Simulation summary

I6NbV (P-31m, no. 162) was studied in r²SCAN+D3(BJ), where its cell parameter a equals 7.153 Å and its lattice parameter c equals 6.522 Å.
V2Se (P4/nmm) was studied in r²SCAN+D3(BJ), where its cell parameter a equals 3.127 Å, its lattice parameter c equals 9.481 Å, its ρ_calc equals 6.478 g cm⁻³, its average nearest-neighbor distance equals 2.533 Å and its average interlayer spacing equals 9.482 Å.
AgPS (Pnma, no. 62) was studied in r2SCAN, where its cell parameter a equals 11.99 Å, its length of lattice vector b equals 3.542 Å and its lattice parameter c equals 5.876 Å.
Within r2SCAN, a Bi_Pb center in La5Pb3S (P63/mcm, no. 193) (1 in 12) is found to have a cell parameter a of 9.675 Å, a lattice parameter c of 7.127 Å, an avg. dopant–NN distance (13 neighbors) of 3.731 Å and a ΔV_atom/V_atom of -0.206 %.
An In_Ga center (site 1 of 4) in AlAsGa2Sb2 (Pm, no. 6) (1 in 8) was studied in r2SCAN, where its cell parameter a equals 7.384 Å, its length of lattice vector b equals 4.265 Å, its lattice parameter c equals 10.43 Å, its avg. dopant–NN distance (4 neighbors) equals 2.741 Å and its ΔV_atom/V_atom equals 1.796 %.
Within r2SCAN, a Si_Al center in ordered In0.5Al0.5O (R-3m, no. 166) (1 in 7) is found to have a cell parameter a of 2.886 Å, a lattice parameter c of 19.75 Å, an avg. dopant–NN distance (6 neighbors) of 1.828 Å and a ΔV_atom/V_atom of 1.316 %.
dicobalt nitride (Pnnm, no. 58) was studied in PBEsol, where its cell parameter a equals 4.222 Å, its length of lattice vector b equals 4.485 Å, its lattice parameter c equals 2.792 Å, its ρ_calc equals 8.284 g cm⁻³, its average nearest-neighbor distance equals 1.848 Å and its smallest interatomic separation equals 1.848 Å. In experiments on Co2N (Pnnm), a = 4.606 Å (X-ray powder photographs, on the paper's own axes) and the density is 7.66 g/cm³ (X-ray density).
Within r2SCAN, In6GaP7 (P1) is found to have a cell parameter a of 5.840 Å, a length of lattice vector b of 7.148 Å and a lattice parameter c of 9.235 Å.